IrRhZnSn (F-43m), on the lattice of IrRhZnGa
functional: r2SCAN meta-GGA
theoretical bandgap: 0.0 eV

CaAg2Se4 (I41/a)
functional: r2SCAN meta-GGA
theoretical bandgap: 0.0 eV

CoPdCu2N (P4/mmm), (001) in-plane biaxial strain of -3%
functional: SCAN+rVV10
theoretical bandgap: 0.0 eV

Ni2Cu3 (P-3m1)
functional: DFT-LDA
theoretical bandgap: 0.0 eV

LaScPt2Zn (I-4m2), (001) in-plane biaxial strain of -1.5%
functional: HSEsol
theoretical bandgap: 0.0 eV

Hf2ZnGa3 (R-3m)
functional: HSE06 hybrid DFT
theoretical bandgap: 0.0 eV

4H-GaSe
functional: DFT-LDA
theoretical bandgap: 0.8 eV
experiment: GaSe (P63mc): band gap = 3.5 eV (film, 1 layer, 77 K, scanning tunnelling spectroscopy)

LaAgOSe (P4/nmm)
functional: HSE06 hybrid DFT
theoretical bandgap: 2.2 eV

ScTi5 (P-62m), in the ScZr5 lattice
functional: WC
theoretical bandgap: 0.0 eV

InGaN2 (R-3m), P = 3 GPa
functional: DFT (PBEsol)
theoretical bandgap: 0.6 eV
experiment: In0.5Ga0.5N (alloy, wurtzite, P63mc): band gap = 1.75 eV (film, 295 K, optical absorption)

CuAgB2S2Se2 (C2), (010) in-plane biaxial strain of +0.8%
functional: DFT (PBEsol)
theoretical bandgap: 1.5 eV

MgBe3Te4 (P-43m)
functional: HSE06 hybrid DFT
theoretical bandgap: 2.9 eV

ZrNiGe half-Heusler, +3% biaxial strain in (001), no Poisson relaxation
functional: DFT (PBEsol)
theoretical bandgap: 0.5 eV

YPdP (P63/mmc)
functional: MN12-SX
theoretical bandgap: 0.0 eV

Ti2Pt2GeSi (P-4m2), (001) in-plane biaxial strain of -2.4%
functional: Hartree-Fock
theoretical bandgap: 6.1 eV

delafossite CuAlO2 (R-3m), +0.8% uniaxial strain parallel to [11-20]
functional: DD-RSH-CAM
remark: doubtful: the k-points may have missed a band edge, or a crossing of bands
theoretical bandgap: 4.4 eV

CdHfN2 (R-3m), -0.8% biaxial strain in the (0001) plane
functional: HSE06 hybrid DFT
theoretical bandgap: 2.9 eV

HfSn2S3Se3 (R3), in the TiSn2S3Se3 lattice
functional: HISS
theoretical bandgap: 1.4 eV

CaRh2B2 (Fddd)
functional: PBEsol+DMFT
theoretical bandgap: 0.0 eV

ZrN2O6F2 (P-3m1)
functional: HSE06+D3
theoretical bandgap: 4.6 eV

Pt3Cd (Pm-3m), -0.8% biaxial strain in the (001) plane
functional: GAM
theoretical bandgap: 0.0 eV

graphite (C) (P63/mmc), +1.2% shear deformation between [11-20] and [0001]
functional: HSE06 hybrid DFT
theoretical bandgap: 0.0 eV
experiment: unstrained C (graphite, P63/mmc): band gap = 0.0 eV (0 K)

SrI2 (P-62m)
functional: TPSS
theoretical bandgap: 3.3 eV

La2Pt2Al (Immm)
functional: HSE06 hybrid DFT
theoretical bandgap: 0.0 eV